Simulation summary

hexagonal Sr3As2P (P-62m) by TM (remark: doubtful: the gap is so narrow that the bands may be inverted) → me* 0.20 mₑ
hexagonal silicon(IV) sulfide (P6_322) by SevenNet-l3i5 (machine-learned potential) (remark: without LO-TO splitting) → ω_max(Γ) 527 cm⁻¹; vs measured: SiS2 (bulk chain structure of edge-sharing tetrahedra, Ibam): highest zone-centre phonon 630 cm⁻¹ (Raman)
orthorhombic NbMnFe (Imma) by rMS-RPBEl → E_f -0.03 eV/atom
NaAgF6 (R-3), -1% uniaxial strain along [1-100] by DFT (r2SCAN) → strain averaged over the two transverse directions 0.343 %
LuFCl2 (C2/c), at 8 GPa by DFT-PBEsol → V/N 17.2 Å³/atom
rhombohedral lanthanum sulfoiodide (R-3m) by r2SCAN+D3(BJ) → V/N 35.2 Å³/atom
CaLaRhCu (Amm2) by MACE-MPA-0 (machine-learned potential) → lowest zone-centre optic mode frequency (negative when imaginary) 62.25 cm⁻¹
monoclinic Ge3Si (C2/m) by DFT (LDA) → V/N 21.2 Å³/atom